Calculated properties

| Compound | Space group | System | expt. | Theory | Remark | Result |
|---|---|---|---|---|---|---|
| CrB-type WB | - | uniaxial [010] strain of +0.8% | unstrained WB (Cmcm): band gap = 0 eV (a metal, no gap) | LAK | - | calculated band gap 0.0 eV |
| tetragonal CoNi2Si2 | I4/mmm | - | - | DFT (PBEsol) | - | net magnetic moment 0.1 μB/atom |
| monoclinic Cd6S2SeTe3 | Cm | +2% biaxial strain parallel to (001), zero out-of-plane strain | - | DFT (PBEsol) | doubtful: the gap is so narrow that the bands may be inverted | mean electron effective mass 0.05 m_e |
| trigonal In2AlNAs2 | P-3m1 | - | - | OFR2 | - | volume 18 Å³/atom |
| orthorhombic Sc6CoNi | Pmmm | - | - | BEEF-vdW | doubtful: it includes the strain energy of another functional's geometry | energy relative to the I4/mmm order -0.653 meV/atom |
| C6H6N2O2Te | P-1 | at 0.5 GPa | - | rVV10 | - | lowest optical phonon at the zone centre (negative if imaginary) 36.81 cm⁻¹ |
| Ti5Mg2 | C2/m | +1.5% uniaxial strain along [010] | - | EAM (force field) | - | energy relative to the unstrained cell 0.542 meV/atom; uniaxial stress, positive in tension 0.628 GPa |
| triclinic C6H2B2Cl2Te4 | P-1 | under 2 GPa pressure | - | G0W0+BSE | - | binding energy of the lowest direct exciton 0.512 eV; energy of the lowest bright exciton 2.664 eV; refractive index at 589 nm with excitons 2.482 |
| NaBrF2 | R-3m | -2.4% biaxial strain in the (0001) plane | - | PET-OMat-S (machine-learned potential) | - | volume 18 Å³/atom |
| tetragonal Sr2PtZn3Ga4 | P-4m2 | - | - | DFT (PBEsol) | - | density of states within about 0.2 eV of the Fermi level 0.441 states/eV per atom |
| orthorhombic Ag2AuCu5 | Amm2 | - | - | PET-OMat-S (machine-learned potential) | - | volume 14 Å³/atom |
| tetragonal ScPd6Sb | P4/mmm | - | - | r2SCAN meta-GGA | - | density of states within about 0.2 eV of the Fermi level 0.333 states/eV per atom |
| orthorhombic Na2PdS2 | Cmc21 | - | - | DD-RSH-CAM | - | calculated smallest direct gap 3.087 eV |
| orthorhombic Pb2SnS3 | Amm2 | - | - | PBEsol0 | - | calculated band gap 1.6 eV |
| orthorhombic MnFe3Co2Ni2 | Amm2 | under 10 GPa pressure | - | MACE-MPA-0 (machine-learned potential) | - | volume 11 Å³/atom |
| α-Si3N4 | - | +3.6% [0001]/[11-20] shear strain | - | HSE06 hybrid DFT | - | mean distance to the nearest neighbour 1.724 Å; shortest distance from Si to its first shell of neighbours 1.708 Å; longest distance from Si to its first shell of neighbours 1.755 Å |
| tetragonal Pd5PbAs | P4/mmm | (001) in-plane biaxial strain of -0.8% | - | DFT (PBEsol) | - | volume 16 Å³/atom |
| monoclinic SnCdSSe | P2/m | (001) in-plane biaxial strain of -0.8% | - | r2SCAN meta-GGA | - | lattice constant a 6.950 Å; lattice constant b 4.061 Å; lattice constant c 7.130 Å; density 5.987 g/cm³; mean distance to the nearest neighbour 2.830 Å; shortest distance from Cd to its first shell of neighbours 2.786 Å |
| trigonal UBi2O6 | P-3m1 | - | - | LDA+U | - | static dielectric constant 37 |
| trigonal CaZrSeO6 | P312 | (11-20) in-plane biaxial strain of +0.8% | - | DFT (PBEsol) | - | mean electron effective mass 0.55 m_e |
| Ru9O10 | P-1 | - | - | DFT (PBEsol) | - | elastic Debye temperature 391.3 K |
| hexagonal La2GaAl2Pb | P-6m2 | - | - | PET-MAD-S 1.6 (machine-learned potential) | - | shear modulus (Hill average) 35.08 GPa; Young's modulus (Hill average) 89.76 GPa; elastic constant C11 120.5 GPa; elastic constant C12 51.30 GPa; elastic constant C13 47.55 GPa; elastic constant C33 85.69 GPa |
| VOF | P41212 | - | - | WC | - | net magnetic moment 0.7 μB/atom |
| Pd6FeAl2 | Fmmm | - | - | OFR2 | - | density of states within about 0.2 eV of the Fermi level 0.577 states/eV per atom; spin polarisation near the Fermi level -42.02 %; largest spin moment on one atom 3.146 μB |
| trigonal TiMoCo8Al2 | P3m1 | - | - | SevenNet-l3i5 (machine-learned potential) | - | shear modulus (Hill average) 50.72 GPa; Young's modulus (Hill average) 139.7 GPa; elastic constant C11 294.4 GPa; elastic constant C12 150.6 GPa; elastic constant C13 133.9 GPa; elastic constant C33 280.4 GPa |
| monoclinic MgZn3W4Se16 | C2 | - | - | r2SCAN meta-GGA | - | volume 25 Å³/atom |
| trigonal V3MoN2 | P3m1 | - | - | r2SCAN meta-GGA | - | volume 11 Å³/atom |
| tetragonal Ti2Fe | I4/mmm | +1.5% biaxial strain parallel to (110), zero out-of-plane strain | - | r2SCAN meta-GGA | - | mean distance to the nearest neighbour 2.564 Å; shortest distance from Fe to its first shell of neighbours 2.564 Å; longest distance from Fe to its first shell of neighbours 2.590 Å |
| triclinic C6H12N2PdS4 | P-1 | under 4.5 GPa pressure | - | r2SCAN+D3(BJ) | - | volume 9 Å³/atom |
| orthorhombic Ta2SnSe4 | Imm2 | - | - | DFT (PBEsol) | - | formation energy -0.7 eV/atom |
| tetragonal Cu2HgSnSe4 | I-4 | - | Cu2HgSnSe4 (I-42m): volume = 24.25 Å³/atom (diffraction) | GAM | - | volume 27 Å³/atom |
| Hg3Zn4S5Se2 | R3m | - | - | HSE06 hybrid DFT | - | calculated band gap 0.7 eV |